First-principles data

We ran HSE06+D3(BJ) on Mg2AsI in R3m and found that its calculated minimum direct band gap is 1.520 eV.
We ran HSE06@PBE on MgCd2ZnSe4 in I-4 (-2.4% biaxial strain in the (001) plane) and found that its calculated minimum direct band gap is 1.950 eV.
We ran PET-MAD-S 1.6 (machine-learned potential) on TaSbO₅ in Cmcm and found that its min. optical phonon freq. at Γ (imag. as negative) is -171.9 cm^-1.
Experiment gives Li2O (Fm-3m) a highest zone-centre phonon of 520 cm⁻¹ (antifluorite, powder, Raman spectroscopy). We ran PBEsol on alpha-Li₂O (remark: without LO-TO splitting) and found that its top zone-centre optical mode is 537 cm^-1.
Experimentally, AuCu3 (Pm-3m) has a C11 of 190.7 GPa (single crystal), a C12 of 135 GPa (L1_2, single crystal, 298 K) and a C44 of 66.3 GPa (single crystal). Experimentally, AuCu3 (fcc, Fm-3m) has a Young's modulus of 114.74 GPa (polycrystal). We ran PET-MAD-S 1.6 (machine-learned potential) on auricupride (AuCu₃) and found that its Hill-averaged shear modulus GH is 48.96 GPa, its Young's modulus (Voigt–Reuss–Hill average) is 130.7 GPa, its single-crystal elastic constant C11 is 170.5 GPa, its single-crystal elastic constant C12 is 111.8 GPa, its single-crystal elastic constant C44 is 69.01 GPa and its VRH Poisson's ratio is 0.334.
We ran PBE on SnSi3O8 in Cmmm (on the lattice of SnGe3O8) and found that its hole effective mass mh* harmonically averaged over directions is 1.545 mₑ.
We ran PBEsol on cubic GeTiO₃ and found that its bulk modulus K is 198 GPa.
When SiSn in R-3m is calculated with PET-MAD-S 1.6 (machine-learned potential), the bulk modulus K is 57 GPa.
Experiment gives InSe (R3m) a smallest direct gap of 1.35 eV (rhombohedral). We ran optB86b-vdW on γ-InSe in R3m and found that its calculated minimum direct band gap is 0.209 eV.
When CSi2 in C2/m is calculated with LDA, the mean atomic volume is 13 Å3/atom.
We ran PBEsol on CoAg₂Al in P3m1 (+0.75% uniaxial strain along [11-20]) and found that its near-Fermi-level density of states (DOS, window half-width ≈ 0.2 eV) is 0.649 states/eV per atom, its mean Fermi velocity ⟨vF⟩ is 3.888 10⁵ m/s, its spin polarization ratio near the Fermi energy is -38.24 %, its strain energy per atom is 0.280 meV atom⁻¹ and its applied uniaxial stress (σ > 0 for tension) is 0.898 GPa.
We ran PBEsol+D3(BJ) on HgCd2SeTe2 in I-4m2 and found that its mean atomic volume is 32 Å3/atom.
Experimentally, ZrO2 (phase not stated) has a refractive index of 2.05 (at 525 nm, approximate, for 500-550 nm). Experimentally, ZrO2 (tetragonal, P42/nmc) has an electronic permittivity of 4.9 (average over directions). We ran PBEsol on ZrO₂ in Pbcn and found that its mean high-frequency relative permittivity is 5.174 and its mean long-wavelength refractive index is 2.275.
When ordered In₀.₅Ga₀.₅N in Cm (-0.5% uniaxial strain along [010]) is calculated with PBEsol (remark: doubtful: the gap is so narrow that the bands may be inverted), the electron effective mass is 0.06 mₑ.
We ran PBEsol on TlBi in Pm-3m (at 1 GPa) and found that its near-Fermi-level density of states (DOS, window half-width ≈ 0.2 eV) is 0.547 states/eV per atom and its mean Fermi velocity ⟨vF⟩ is 11.70 10⁵ m/s.
We ran PBE on WMoN2 in Cm and found that its a-axis length is 9.969 Å, its lattice constant b is 5.740 Å, its c is 5.704 Å, its mass per unit volume is 12.53 g/cc, its average nearest-neighbor distance is 2.162 Å and its lattice angle β of the conventional cell is 90.06 °.
We ran MACE-MPA-0 (machine-learned potential) on MoGeSi in I4mm (-0.75% uniaxial strain along [001]) and found that its strain energy per atom is 0.885 meV atom⁻¹ and its applied uniaxial stress (σ > 0 for tension) is -2.625 GPa.
We ran HSE06@PBE on inverse perovskite LiSrH₃ and found that its calculated bandgap energy is 2.9 eV.
We ran rev-vdW-DF2 on NbW₂MoS₈ in P3m1 (-0.5% biaxial strain in the (0001) plane) and found that its near-Fermi-level density of states (DOS, window half-width ≈ 0.4 eV) is 0.206 states/eV per atom, its strain energy per atom is 0.885 meV atom⁻¹ and its mean in-plane stress (negative in compression) is -1.371 GPa.
We ran rev-vdW-DF2 on BN in Fmm2 (+3% biaxial strain in the (010) plane) and found that its strain energy per atom is 49.84 meV atom⁻¹ and its mean in-plane stress (negative in compression) is 27.71 GPa.
When AgMnF3 in Pm-3m is calculated with MACE-MPA-0 (machine-learned potential) (remark: not the ground state), the Hill-averaged shear modulus GH is 20.13 GPa, the Young's modulus (Voigt–Reuss–Hill average) is 55.45 GPa, the maximum zone-centre vibrational frequency of the computational cell is 510.9 cm^-1, the VRH Poisson's ratio is 0.377, the longitudinal sound speed in the polycrystalline material is 4.527 km/s and the polycrystalline shear wave velocity is 2.011 km/s.
As measured, BaTiS3 (hexagonal, P63cm) has a band gap of 0.3 eV (approximate value). We ran PW91 on BaTiS₃ in P3m1 and found that its calculated bandgap energy is 0.8 eV.
We ran PBE on KBiTe₂ in R-3m (-0.8% biaxial strain in the (0001) plane) and found that its a-axis length is 4.560 Å, its c is 25.12 Å, its mass per unit volume is 5.543 g/cc, its average nearest-neighbor distance is 3.275 Å, its minimum distance from Bi to its nearest neighbors is 3.177 Å and its distance from Bi to its farthest first-shell neighbor is 3.177 Å.
We ran LDA on CaH₂ in P4₂/mnm and found that its calculated minimum direct band gap is 2.290 eV.